{"compound": "NdVO4", "space_group": "I41/amd", "measured": "volume = 14.39 Å³/atom (diffraction)", "method": "r2SCAN0", "volume [Å³ per atom]": 14.3}
{"compound": "Sr₂CuO₂Cl₂ (SCOC)", "space_group": "No. 139", "measured": "a = 3.972, c = 15.613 Å (K2NiF4-type body-centred tetragonal, 300 K, neutron diffraction)", "method": "revPBE", "remark": "it relaxed far from the starting structure", "lattice constant a [Å]": 3.983, "lattice constant c [Å]": 20.729}
{"compound": "Hg₂Pt", "space_group": "No. 123", "method": "r2SCAN", "cohesive energy [eV per atom]": 2.31}
{"compound": "antifluorite Mg2Ge", "space_group": "Fm-3m", "measured": "Debye temperature = 488 K (calorimetric, specific heat)", "method": "r2SCAN", "longitudinal speed of sound [km/s]": 6.25, "transverse speed of sound [km/s]": 3.99, "Debye temperature [K]": 469}
{"compound": "KCu3S2", "space_group": "C2/m", "method": "vdW-DF3-opt2", "energy of formation [eV per atom]": -0.52}
{"compound": "NbF5", "space_group": "C2/m", "measured": "a = 9.627, b = 14.456, c = 5.128 Å (293 K, powder XRD, on the paper's own axes)", "method": "r2SCAN", "lattice constant a [Å]": 9.567, "lattice constant b [Å]": 14.411, "lattice constant c [Å]": 5.011, "cell angle β [degrees]": 97.88}
{"compound": "BaSrTi₂O₆ (BST 50/50)", "space_group": "No. 225", "method": "r2SCAN0", "lattice constant a [Å]": 7.851}
{"compound": "YAG (Y3Al5O12)", "space_group": "Ia-3d", "measured": "shear modulus = 113 GPa, Young's modulus = 282 GPa (garnet, single crystal), Poisson's ratio = 0.25 (garnet, single crystal, average from measured elastic constants, Brillouin scattering), C11 = 333 GPa (cubic), C12 = 111 GPa (single crystal)", "method": "optB86b-vdW", "isotropic shear modulus [GPa]": 106, "isotropic Young's modulus [GPa]": 265, "isotropic Poisson's ratio": 0.251, "elastic constant C11 [GPa]": 316, "elastic constant C12 [GPa]": 108, "elastic constant C13 [GPa]": 108}